Computed values

formula  space group  theory  remark  resistivity at 300 K [μΩ cm]  expt.
MgSc₂Ga  No. 123  PBEsol  -  33  -
Zr₄ZnSn  No. 97  r2SCAN  -  61  -
TaNi6Ga  P4/mmm  PBEsol  -  17  -
NiAlGe  No. 129  PBEsol  -  15  -
Sc₂MgSi₂  No. 127  r2SCAN  -  29  -
RuPd  No. 166  PBEsol  -  14  -
Ti₃Nb₃Au₂  No. 155  r2SCAN  -  63  -
PdAu  No. 164  PBEsol  doubtful  9  PdAu (alloy, Fm-3m): resistivity 23.53 μΩ cm (293 K, recommended value from a critical evaluation of measurements)
YCuZn  Cmcm  r2SCAN  -  24  -
B19 WIr  No. 51  PBEsol  -  10  -
Nb3Mo  Fm-3m  PBEsol  -  9  -
Ti₄InGeN₂  No. 187  PBEsol  -  28  -